Simulation summary

monoclinic Sb2STe2 [Pm, monoclinic], two-dimensional (2D) nanosheet, thickness of 2 layers by HSE06+D3 => mean electron effective mass 0.15 m_e
hexagonal Mn-Ir-Co compound Mn6IrCo [P-6m2, hexagonal] by TASK => density of states within about 0.4 eV of the Fermi level 1.019 states/eV per atom
trigonal Fe-Ga-Al compound Fe7GaAl4 [P-3m1, trigonal] by LDA (remark: doubtful: it includes the strain energy of another functional's geometry) => formation energy -0.23 eV/atom
tetragonal Ru-Rh-Ni-Al compound RuRhNiAl3 [P4mm, tetragonal], Ga dopant on an Al site (next to 6 Al, 4 Ni and 4 Ru), 1 out of 12 by LDA => density of states within about 0.4 eV of the Fermi level 0.330 states/eV per atom
AlB2-type CrB2 by HSE12s => density of states within about 0.4 eV of the Fermi level 0.172 states/eV per atom, spin polarisation near the Fermi level 5.41 %, largest spin moment on one atom 2.584 μB; vs lab value: ordered moment 0.5 μB (hexagonal C32 (AlB2-type), single crystal, for Cr, neutron scattering)
Fe-Zn compound Fe4Zn3, slab cut parallel to the (001) plane, ~10 Å slab cut parallel to {100} of the cubic parent structure, with In occupying the outermost Zn sites by WC => calculated band gap 0.00 eV
InGa4P5 [R3m], (11-20) surface, 5.9 Å film by HISS => ionization energy 6.08 eV
Sb6STe8, two-dimensional (2D) nanosheet by r2SCAN+D3(BJ) => calculated widest gap near the Fermi level 0.911 eV, calculated gap between filled and empty levels 0.911 eV